Calculated properties

## RuSi (No. 225)
GGA-PBE results
ρ<sub>calc</sub>: 7.359 g/cm^3
average distance from each atom to its closest neighbor: 2.442 Å
a: 4.885 Å
smallest separation between any ruthenium atom and another atom: 2.442 Å
lab value: RuSi (cubic): density 8.246 g/cm³

## NaLuS<sub>2</sub> (No. 166)
GGA-PBE results
conduction-band effective mass: 0.53 m_e

## ZrSiO<sub>4</sub> (No. 216)
GGA-PBE results
average volume per atom: 23.8 Å3/atom
lab value: ZrSiO4 (I41/amd): volume 10.94 Å³/atom (diffraction)

## Cd<sub>3</sub>Zn<sub>2</sub>O<sub>5</sub> (No. 166), +1% [0001] uniaxial strain
r²SCAN results
average volume per atom: 11.7 Å3/atom

## Si<sub>5</sub>GeN<sub>8</sub> (No. 9)
AM05 results
conduction-band effective mass: 0.53 m_e

## MnFe<sub>2</sub>Ni<sub>9</sub> (No. 164), (0001) plane strained biaxially by +1.5%
GGA-PBE results
magnetic moment per atom: 1.22 μB/atom

## Al3AsSb2 (Imm2)
GGA-PBEsol results
conduction-band effective mass: 0.35 m_e

## ZrSi<sub>2</sub>N<sub>4</sub> (No. 11)
GFN1-xTB (tight binding) results
average volume per atom: 12.8 Å3/atom

## NbSe2, sheet
MACE-MPA-0 (machine-learned potential) results
ΔE<sub>f</sub>: -0.86 eV atom⁻¹

## Cd<sub>2</sub>MnB<sub>2</sub>O<sub>6</sub> (No. 2)
PBE+U results
highest spin moment of any atom: 4.640 Bohr magnetons

## MgF2 (Imma), started as Imma
PET-MAD-S 1.6 (machine-learned potential) results
energy difference ΔE vs. the rutile-type polymorph: 160.3 meV per atom

## RbC<sub>8</sub> (No. 191), (0001) plane strained biaxially by +2%
GGA-PBE results
remark: doubtful
strain-induced change in total energy: 20.10 meV per atom